crystal & space group & system & theory & remark & cell volume per atom [Å^3/atom] & experimental value \\
\hline
Pd$_2$Zr$_3$Hf & P4mm & - & MS-B86bl & - & 20 & - \\
Ag3As & Pm-3m & - & r2SCAN+SOC & - & 30 & - \\
RhSrF$_6$ & R$\bar{3}$ & - & DFT-HSE06 & doubtful: it relaxed to a cell whose proportions differ from the given one's by over 8% & 18 & - \\
VNi3Se4 & P-43m & - & optB88-vdW & - & 20 & - \\
InGa3Sb2As2 & Pm & - & MACE-MPA-0+D3(BJ) (machine-learned potential) & - & 27 & - \\
CrB-type VB & Cmcm & - & r2SCAN+D3(BJ) & - & 9 & volume = 9.16 Å³/atom (295 K, diffraction) \\
Cu$_2$Pd & C2/m & - & DFT-r2SCAN & - & 13 & - \\
TiVN & P4/nmm & - & HISS & - & 11 & - \\
MnNb$_5$ & Cmmm & - & DFT-HSE06 & - & 17 & - \\
Sn$_2$Ru & I4/mcm & - & DFT-PBEsol & - & 19 & volume = 19.37 Å³/atom (diffraction) \\
La$_3$N$_2$ & R$\bar{3}$m & - & DFT (LDA) & - & 22 & - \\
Ti$_8$TaZrHf$_2$ & C2/m & - & DFT-r2SCAN & - & 19 & - \\
SrTe & P63/mmc & -2.4% uniaxial strain along [11-20] & PET-MAD-S 1.6 (machine-learned potential) & - & 38 & - \\
NbCsNa$_2$O$_4$ & I$\bar{4}$2m & - & DFT (LDA) & - & 17 & - \\
PtTiCu2 & Cmmm & - & DFT-HSE06 & - & 14 & - \\
ZnNa$_2$O$_2$ & I4/mmm & - & PBEsol+D3(BJ) & - & 13 & - \\
Zn$_3$Cd$_2$MgO$_6$ & P3m1 & - & PET-MAD-S 1.6 (machine-learned potential) & - & 13 & - \\
Zn$_3$Cd$_2$MgSe$_6$ & P3m1 & - & PBEsol+D3(BJ) & - & 24 & - \\
In$_5$NP$_2$As$_2$ & R3m & at 2 GPa & GFN1-xTB (tight binding) & - & 24 & - \\
Cu$_2$C$_4$N$_2$H$_4$IBr & P1 & - & PBEsol+D3 & - & 13 & - \\
TaCa$_2$CsO$_5$ & Immm & - & DFT-r2SCAN & - & 15 & - \\
TiZrSi & P4/nmm & - & DFT-HSE06 & - & 17 & - \\
SnPbBa$_2$Se$_3$S & Pm & -1% uniaxial strain along [001] & PET-OMat-S (machine-learned potential) & - & 33 & - \\
SiO$_2$ & I$\bar{4}$ & - & DFT-HSE06 & - & 16 & SiO2 (P3221): volume = 12.54 Å³/atom (diffraction) \\
Ba$_4$SiGeO$_8$ & Pmn2$_1$ & at 8 GPa & r2SCAN+D3(BJ) & - & 15 & - \\
La$_6$P$_4$SeS & C2/m & - & DFT-r2SCAN & - & 28 & - \\
SbGaSSe$_2$ & R3m & - & PET-OMat-S+D3(BJ) (machine-learned potential) & - & 25 & - \\
InCd$_2$KSe$_4$ & I$\bar{4}$2m & - & DFT-PBEsol & doubtful: it relaxed to a cell whose proportions differ from the given one's by over 8% & 31 & - \\
BiAg$_2$AsO$_6$ & C2 & -1.2% uniaxial strain along [100] & PET-OMat-S (machine-learned potential) & - & 14 & - \\
HfNb3CN3 & Amm2 & - & DFT-PBEsol & - & 11 & - \\
Ti3Cu4 & I4/mmm & - & DFT-HSE06 & - & 14 & volume = 13.86 Å³/atom (diffraction) \\
Rb$_4$HClBr$_2$ & P2/m & - & DFT-HSE06 & - & 38 & - \\